First-principles data

ilmenite-type SnMgO₃ by GGA-PBEsol -> unit cell dimension a 5.279 Å, lattice constant c 14.10 Å, theoretical density 5.593 g/cc, nearest-neighbor distance averaged over all atoms 2.045 Å; vs experimental value: a = 5.234 Å (rhombohedral)
C14N2H6SeS [P1], at 1.5 GPa by r²SCAN+D3(BJ) -> unit cell dimension a 3.660 Å, b-axis length 5.660 Å, lattice constant c 12.12 Å, theoretical density 2.098 g/cc, nearest-neighbor distance averaged over all atoms 1.252 Å, minimum distance from Se to its nearest neighbors 1.860 Å
CdSiO₃ [P2₁/c], +2% uniaxial strain parallel to [010] by GGA-PBEsol -> unit cell dimension a 6.924 Å, b-axis length 7.427 Å, lattice constant c 14.96 Å, theoretical density 4.897 g/cc, nearest-neighbor distance averaged over all atoms 1.745 Å, minimum distance from O to its nearest neighbors 1.605 Å; vs experimental value: CdSiO3 (P21/c): a = 6.946, b = 7.256, c = 15.07 Å (on the paper's own axes); unstrained CdSiO3 (P21/c): density 4.928 g/cm³
C₅H₅NO₃S [P2₁/c], P = 6 GPa by r²SCAN+D3(BJ) -> unit cell dimension a 4.814 Å, b-axis length 14.18 Å, lattice constant c 7.534 Å, theoretical density 2.202 g/cc, nearest-neighbor distance averaged over all atoms 1.191 Å, minimum distance from C to its nearest neighbors 1.070 Å; vs experimental value: C5H5NO3S (P21/c): a = 5.428 Å (single crystal, 298 K, single-crystal X-ray diffraction, on the paper's own axes)
MnIn₄CuSe₈ [R3m] by r²SCAN -> unit cell dimension a 7.903 Å, lattice constant c 19.20 Å, theoretical density 5.804 g/cc, nearest-neighbor distance averaged over all atoms 2.577 Å
alpha-Ga2O3 [R-3c] by HSE06 -> unit cell dimension a 4.989 Å, lattice constant c 13.46 Å, theoretical density 6.436 g/cc, nearest-neighbor distance averaged over all atoms 1.926 Å, minimum distance from O to its nearest neighbors 1.926 Å, maximum distance from O to its first-shell neighbors 2.078 Å; vs experimental value: a = 4.979, c = 13.429 Å (α (corundum type), 297 K, X-ray diffraction), density 6.44 g/cm³ (corundum, calculated from unit cell)
TiZrHf₂O₈ [Pm], +1% uniaxial strain parallel to [001] by GGA-PBEsol -> unit cell dimension a 6.290 Å, b-axis length 3.927 Å, lattice constant c 9.527 Å, theoretical density 4.404 g/cc, nearest-neighbor distance averaged over all atoms 1.931 Å, minimum distance from Ti to its nearest neighbors 1.799 Å
Sc₄SeTe₂ [R3̄m], +1% (112̄0) biaxial strain by GGA-PBEsol -> unit cell dimension a 3.844 Å, lattice constant c 39.40 Å, theoretical density 5.123 g/cc, nearest-neighbor distance averaged over all atoms 2.816 Å, minimum distance from Se to its nearest neighbors 2.683 Å, maximum distance from Se to its first-shell neighbors 2.699 Å
PtNi₃V₆ [Amm2], P = 4 GPa by r²SCAN -> unit cell dimension a 3.594 Å, b-axis length 3.552 Å, lattice constant c 19.24 Å, theoretical density 9.150 g/cc, nearest-neighbor distance averaged over all atoms 2.527 Å, minimum distance from Pt to its nearest neighbors 2.527 Å
Zn₇Ni [Fm3̄m], -3.6% (111) biaxial strain by r²SCAN -> unit cell dimension a 7.438 Å, theoretical density 8.368 g/cc, nearest-neighbor distance averaged over all atoms 2.561 Å, minimum distance from Ni to its nearest neighbors 2.561 Å, maximum distance from Ni to its first-shell neighbors 2.696 Å, lattice strain Δd/d0 of the (111) planes 3.935 %
CrV₂S₄Se₂ [P3m1], +0.75% (0001) biaxial strain by rev-vdW-DF2 -> unit cell dimension a 3.193 Å, lattice constant c 18.63 Å, theoretical density 4.443 g/cc, nearest-neighbor distance averaged over all atoms 2.380 Å, minimum distance from Se to its nearest neighbors 2.421 Å, maximum distance from Se to its first-shell neighbors 2.423 Å
Al₄In₂AsPSb₄ [Cm] by r²SCAN -> unit cell dimension a 22.57 Å, b-axis length 4.313 Å, lattice constant c 7.463 Å, theoretical density 4.506 g/cc, nearest-neighbor distance averaged over all atoms 2.608 Å, conventional unit-cell parameter β 109.3 deg
Ag₄SiGeS₆ [P1], +1% uniaxial strain parallel to [100] by r²SCAN -> unit cell dimension a 6.593 Å, b-axis length 6.665 Å, lattice constant c 6.979 Å, theoretical density 4.618 g/cc, nearest-neighbor distance averaged over all atoms 2.268 Å, minimum distance from S to its nearest neighbors 2.079 Å
URhAl [P-62m], +2.25% uniaxial strain along [0001] by GGA-PBEsol -> unit cell dimension a 6.644 Å, lattice constant c 4.228 Å, theoretical density 11.34 g/cc, nearest-neighbor distance averaged over all atoms 2.687 Å, minimum distance from Al to its nearest neighbors 2.603 Å, maximum distance from Al to its first-shell neighbors 3.249 Å; vs experimental value: unstrained URhAl (P-62m): a = 6.965 Å
Mg8SSe7 [P3m1] by HSE06 -> unit cell dimension a 4.196 Å, lattice constant c 27.03 Å, theoretical density 3.140 g/cc, nearest-neighbor distance averaged over all atoms 2.545 Å, minimum distance from Mg to its nearest neighbors 2.444 Å, maximum distance from Mg to its first-shell neighbors 2.580 Å
Bi₂VZr₃Hf₃ [P6̄2m] by r²SCAN -> unit cell dimension a 7.807 Å, lattice constant c 3.817 Å, theoretical density 10.53 g/cc, nearest-neighbor distance averaged over all atoms 2.870 Å
Al₉Ag₂Cu₄ [C2/m], +0.75% uniaxial strain parallel to [010] by r²SCAN -> unit cell dimension a 4.725 Å, b-axis length 13.48 Å, lattice constant c 6.943 Å, theoretical density 5.364 g/cc, nearest-neighbor distance averaged over all atoms 2.619 Å, minimum distance from Cu to its nearest neighbors 2.575 Å
Hf4SnC2As [P-6m2] by r²SCAN -> unit cell dimension a 3.382 Å, lattice constant c 13.36 Å, theoretical density 11.70 g/cc, nearest-neighbor distance averaged over all atoms 2.446 Å
Ti4Ru2CoCu [Amm2] by r²SCAN -> unit cell dimension a 3.052 Å, b-axis length 5.953 Å, lattice constant c 12.37 Å, theoretical density 7.627 g/cc, nearest-neighbor distance averaged over all atoms 2.607 Å
GeH2ClI [Pna21] by HSE06+D3 -> unit cell dimension a 9.178 Å, b-axis length 4.620 Å, lattice constant c 24.93 Å, theoretical density 2.978 g/cc, nearest-neighbor distance averaged over all atoms 1.844 Å, minimum distance from I to its nearest neighbors 2.519 Å
PdO₂F₅ [P1], +1.2% uniaxial strain parallel to [001] by r²SCAN+D3(BJ) -> unit cell dimension a 3.974 Å, b-axis length 4.754 Å, lattice constant c 6.255 Å, theoretical density 3.948 g/cc, nearest-neighbor distance averaged over all atoms 1.730 Å, minimum distance from F to its nearest neighbors 1.899 Å
CoNb₂ [P3̄m1], -1% (0001) biaxial strain by GGA-PBEsol -> unit cell dimension a 4.354 Å, lattice constant c 5.439 Å, theoretical density 9.102 g/cc, nearest-neighbor distance averaged over all atoms 2.654 Å, minimum distance from Nb to its nearest neighbors 2.643 Å, maximum distance from Nb to its first-shell neighbors 3.157 Å
Bi₃Se₄ [R3̄m], P = 0.5 GPa by r²SCAN+D3(BJ) -> unit cell dimension a 4.316 Å, lattice constant c 37.29 Å, theoretical density 7.810 g/cc, nearest-neighbor distance averaged over all atoms 2.899 Å, minimum distance from Se to its nearest neighbors 2.848 Å, maximum distance from Se to its first-shell neighbors 3.157 Å; vs experimental value: Bi3Se4 (R-3m) at ambient pressure: a = 4.23, c = 40.4 Å (powder XRD)
C₇H₅Br₂NO₂ [P1̄], -3% uniaxial strain parallel to [001] by r²SCAN+D3(BJ) -> unit cell dimension a 4.406 Å, b-axis length 8.686 Å, lattice constant c 11.35 Å, theoretical density 2.408 g/cc, nearest-neighbor distance averaged over all atoms 1.237 Å, minimum distance from H to its nearest neighbors 0.978 Å; vs experimental value: C7H5Br2NO2 (P-1): a = 4.259, b = 8.674, c = 12.083 Å (single crystal, 293 K, single-crystal X-ray diffraction, on the paper's own axes)